DFT results

* O6 Pb1 Sr1 Ti1 Zr1 (space group Pmm2, #25): DFT (PBE) formation energy -2.8 eV/atom
* Ag2Se (silver selenide) (space group P2_12_12_1, #19), tellurium replacing selenium, site fraction 1/8: DFT (PBEsol) substitution energy 0.1 eV
* Nb2CN (space group R-3m), (10-10) surface, 3.6 Å film: DFT-LDA surface energy 2.8 J/m2
* ferroelectric lithium niobate(11-20) surface, t_film = 5.1 Å: DFT-LDA mean distance to the nearest neighbour 1.855 Å, distance between the film's outermost nuclei 4.477 Å, shortest distance between two atoms 1.780 Å
* Fe3 Ge2 W3 (space group Pmmm, #47): SevenNet-0 (machine-learned potential) (remark: doubtful: it relaxed to a cell whose proportions differ from the given one's by over 8%) formation energy 0.0 eV/atom
* ordered Ba0.5Sr0.5Zr0.5Ti0.5O3 (space group Pmm2, #25): DFT (PBEsol) mean electronic relative permittivity 5.538, long-wavelength refractive index (mean over directions) 2.353
* rhombohedral bismuth(III) selenide (space group R-3m, #166), atomically thin sheet, 2 layers thick: r²SCAN+rVV10 calculated band gap 0.7 eV; vs lab value: Bi2Se3 (tetradymite-type layered, R-3m): optical gap 0.52 eV (few layers, film, 6 layers, optical absorption)
* Nb3V2N5 (space group Amm2), (010) surface, 7.1 Å film: DFT (PBEsol) surface energy 3.4 J/m2
* CdZn4S4Te (space group R3m), (11-20) surface, 4.0 Å film: DFT (PBE) ionization energy 5.9 eV
* SnS2 (tin disulfide) (space group I-42d, #122), (110) facet, t_film = 15.2 Å: DFT (PBE) calculated band gap 1.4 eV; vs lab value: bulk SnS2 (berndtite, P-3m1): band gap 2.1 eV
* C15 Laves phase BaPd2 (space group Fd-3m, #227), neutral palladium vacancy, 24-site supercell, μ_Ba at the Ba-rich limit: r2SCAN meta-GGA formation energy 0.6 eV
* ordered Ge0.2Si0.8C (space group Cm, #8), neutral germanium-on-carbon antisite (site 5 of 5), 30-site supercell, all Δμ = 0 relative to the elemental phases: PBE+D3(BJ) (remark: doubtful: it includes the strain energy of another functional's geometry) formation energy 3.5 eV
* HfGe2N4 (space group Fd-3m): vdW-DF-C09 (remark: doubtful: it includes the strain energy of another functional's geometry) formation energy -0.7 eV/atom
* SiGe3O8 (space group C2): DFT (PBEsol) lattice constant a 7.067 Å, lattice constant b 7.058 Å, lattice constant c 7.091 Å
* PdSb2 (palladium diantimonide) (space group Pa-3, #205), (001) facet, t_film = 6.5 Å: DFT (PBEsol) surface energy 0.7 J/m2
* Mo1 N2 Zr1(11-20) surface (space group P-6m2, #187), t_film = 4.4 Å: PET-OMat-S (machine-learned potential) surface energy 1.8 J/m2
* Ni3Zn2Al (space group P4/mmm), neutral Zn-on-Al antisite, 24-atom cell: DFT-LDA density of states within about 0.4 eV of the Fermi level 0.463 states/eV per atom
* B2 Sc1 Ta1 (space group Pmn2_1, #31): PET-OMat-S (machine-learned potential) bulk modulus 185 GPa
* GeSi2C2Sn (space group P3m1), B substituting for Ge, 1 in 4: DFT-LDA (remark: doubtful: it includes the strain energy of another functional's geometry) substitution energy -1.2 eV
* Y2Sc3In3N8 (space group Pmm2): PET-OMat-S (machine-learned potential) shear modulus (Hill average) 102.1 GPa, Young's modulus (Hill average) 254.2 GPa, Poisson's ratio (Hill average) 0.245, longitudinal speed of sound in a polycrystal 6.994 km/s, transverse speed of sound in a polycrystal 4.065 km/s, elastic Debye temperature 572.3 K
* Mg2SnO4 (magnesium orthostannate) (space group Pbam, #55), (100) facet, t_film = 13.0 Å: r2SCAN meta-GGA surface energy 1.8 J/m2
* Co (cobalt) (space group Fm-3m, #225): r2SCAN meta-GGA net magnetic moment 1.9 μB/atom; vs lab value: saturation moment per atom 1.8 μB (fcc)
* A15 niobium-germanium (space group Pm-3n, #223): MS2 (remark: doubtful) density of states within about 0.4 eV of the Fermi level 1.021 states/eV per atom
* CsICl2 (space group R-3m), Se substituting for I, 1 in 8: PBE+D3(BJ) net spin moment of the cell 1 μB, largest spin moment on one atom 0.754 μB
* A15 trivanadium silicide (space group Pm-3n, #223): DFT (PBE) (remark: doubtful) density of states within about 0.4 eV of the Fermi level 1.177 states/eV per atom
* Ag3Au2CuSn6 (space group R-3): PET-OMAD-S (machine-learned potential) shear modulus (Hill average) 20.52 GPa, Young's modulus (Hill average) 56.34 GPa, elastic constant C11 94.70 GPa, elastic constant C12 69.55 GPa, elastic constant C13 53.27 GPa, elastic constant C33 123.7 GPa
* As1 B2 In2 P3 (space group Pm, #6): PW91 (remark: doubtful: it includes the strain energy of another functional's geometry) formation energy 0.1 eV/atom
* Au1 Cd1, (11-20) thin film, ≈8 Å thick, Cd → Tl substitution at the outermost Cd sites: DFT (PBEsol) (remark: doubtful) density of states within about 0.2 eV of the Fermi level 0.447 states/eV per atom
* MgGeSi2O6 (space group R3), sheet, 2 layers: DFT-LDA (remark: doubtful) ionization energy 3.6 eV
* MgZnO2 (space group P3m1), Ag substituting for Mg (site 3 of 3), 11.1% Ag: DFT (PBE) lattice constant a 3.312 Å, lattice constant c 15.80 Å, mean distance from the doped site to its 4 nearest neighbours 2.234 Å, change in volume per atom 1.786 %
* Al (aluminum), (110) facet, t_film = 5.7 Å: DFT (PBEsol) mean distance to the nearest neighbour 2.798 Å, distance between the film's outermost nuclei 4.180 Å, shortest distance between two atoms 2.798 Å
* ordered Ba0.5Sr0.5F2 (space group R-3m, #166): HSE06@PBE calculated widest gap near the Fermi level 8.567 eV, calculated gap between filled and empty levels 8.567 eV